DFT results

We ran DFT-r2SCAN on a thin film exposing the (100) face of CaCuP2 (about 10 Å thick (on the ordered crystal's own axes), with La for the outermost Ca) and found that its net magnetic moment μ is 0.03 μ_B/atom. When the (110) surface of ScHf4Rh5 (P4/mmm) (6.9 Å film) is calculated with r2SCAN+SOC, the electronic density of states near the Fermi level (within about 0.2 eV) is 0.582 states/eV per atom. We ran mBEEF on Ca3V2O8 (C2/m) and found that its calculated max. energy gap near E_F is 3.850 eV and its calculated HOMO-LUMO gap is 3.850 eV. Experimentally, Ca3V2O8 (R3c) has an optical gap of 3.5 eV (fundamental absorption boundary, optical absorption). We ran DFT-HSE06 on the (001) surface of Rh8Co (I4/mmm) (5.6 Å film) (remark: not the ground state; doubtful: it includes the strain energy of another functional's geometry) and found that its surface formation energy is 2.36 J/m2. We ran DFT-PBEsol on SrLaPt2As2 (P-3m1) and found that its atomic volume is 22.5 Å^3/atom. We ran DFT (LDA) on neutral Li at an interstitial site in VSn4S5Se5 (P3m1) (45-atom cell) (remark: doubtful: the cells may differ in a second way, such as a distortion that only some of them made, so their differences needn't come from the stated change) and found that its net μ_spin per cell is 3.309 μ_B and its maximum site-projected spin moment is 1.410 μ_B. We ran AM05 on a neutral Rh monovacancy in TaRhNi4 (F-43m) (24-atom cell, from the pure elements) (remark: doubtful: it includes the strain energy of another functional's geometry) and found that its E_f is 3.16 eV. We ran vdW-DF-C09 on AgCu (100) (P4/nmm) (7.1 Å film) and found that its electron work function is 4.12 eV. We ran DFT-r2SCAN on a neutral Al-on-Cu antisite (next to 4 Al and 8 Pt) in RuPt4Cu2Al (P4/mmm) (32-atom cell) and found that its mean radial displacement of the defect's first coordination shell (positive outward) is 0.003 Å and its largest atomic shift in the host crystal is 0.096 Å. When a neutral Ca vacancy in CaNi2Ga2 (I4/mmm) (25-atom cell) is calculated with DFT-PBEsol, the electronic density of states near the Fermi level (within about 0.4 eV) is 0.601 states/eV per atom. We ran DFT-r2SCAN on a neutral Se interstitial in FeCo2NiSe6 (R3) (30-atom cell) and found that its largest atomic shift in the host crystal is 1.133 Å. When elpasolite Cs2NaUCl6 is calculated with OFR2, the E_f is -2.05 eV/atom. Experimentally, Cs2NaUCl6 (Fm-3m) has a formation enthalpy of -2200 kJ/mol (298.15 K, solution calorimetry). We ran r2SCAN+rVV10 on a thin film exposing the (001) face of PbCl2 (about 9 Å thick) and found that its electron affinity χ is 3.20 eV. When a neutral Y monovacancy in YRhInGa4 (P4/mmm) (28-atom cell, from the pure elements) is calculated with r2SCAN+SOC, the E_f is 2.87 eV. When Sb replacing Sn in YRh3Sn2 (P6mm) (1 in 12) is calculated with r2SCAN+SOC, the electronic density of states near the Fermi level (within about 0.4 eV) is 0.301 states/eV per atom. We ran PET-MAD-S 1.6 (machine-learned potential) on CsBr2 (100) (I4/mmm) (12.2 Å film) and found that its surface formation energy is 0.26 J/m2. When Ti replacing In (site 1 of 2) in InSb-IV (Cmcm) (1 in 12) is calculated with DFT-HSE06, the electronic density of states near the Fermi level (within about 0.4 eV) is 0.329 states/eV per atom. We ran DFT-PBEsol on ordered Sn0.5Ge0.5Se2 (P1) and found that its atomic volume is 31.5 Å^3/atom. We ran SevenNet-l3i5 (machine-learned potential) on Zn replacing Li (next to 4 Li and 4 Ni) in Li2NiIn (F-43m) (1 in 16) and found that its substitution energy E_sub is -0.22 eV. We ran DFT-r2SCAN on Ti3GaO6 (R3) and found that its E_f is -2.88 eV/atom. We ran DFT-r2SCAN on ThTlTe2Br (010) (P2_1/m) (8.9 Å film) and found that its electron affinity χ is 3.66 eV. When neutral antisite Ti on the Mo sublattice in TiMoAlN (P-3m1) (32-atom cell) is calculated with HISS, the electronic density of states near the Fermi level (within about 0.4 eV) is 0.397 states/eV per atom. We ran TASK on a 2D form of In2SSe2 and found that its electron affinity χ is 4.02 eV. We ran DFT-r2SCAN on a neutral Co vacancy in BaFeCoP2 (I-4m2) (25-atom cell, from the pure elements) and found that its E_f is 1.76 eV.